DFT-PBEsol run on Ca2Ge2Se3Te3(010) surface (No. 8), 7.2 Å thick layer finished: surface energy per unit area = 0.26 J/m²
DFT-PBEsol run on Sr3MgSe4 (Pm-3m) finished: reciprocal of the direction-averaged inverse hole effective mass = 0.304 mₑ, polycrystalline shear modulus in the Voigt-Reuss-Hill approximation = 30.00 GPa, Hill-averaged Young's modulus = 74.48 GPa, max. Γ phonon freq. (computed cell) = 174.7 1/cm, Voigt-Reuss-Hill Poisson ratio ν_VRH = 0.241, longitudinal wave velocity of the polycrystalline aggregate = 4.430 km s⁻¹
DFT (LDA) run on orthorhombic tin(II) selenide (No. 62), 2D form, layer number N = 1 finished: EA = 3.70 eV; vs measured: SnSe (orthorhombic (GeS-type, Pnma)): electron affinity 4.03 eV ((100) face, photoemission plus optical absorption)
DFT-PBE run on Al2InAs3(010) surface (No. 44), 18.7 Å thick layer finished: E_vac − E_VBM = 5.11 eV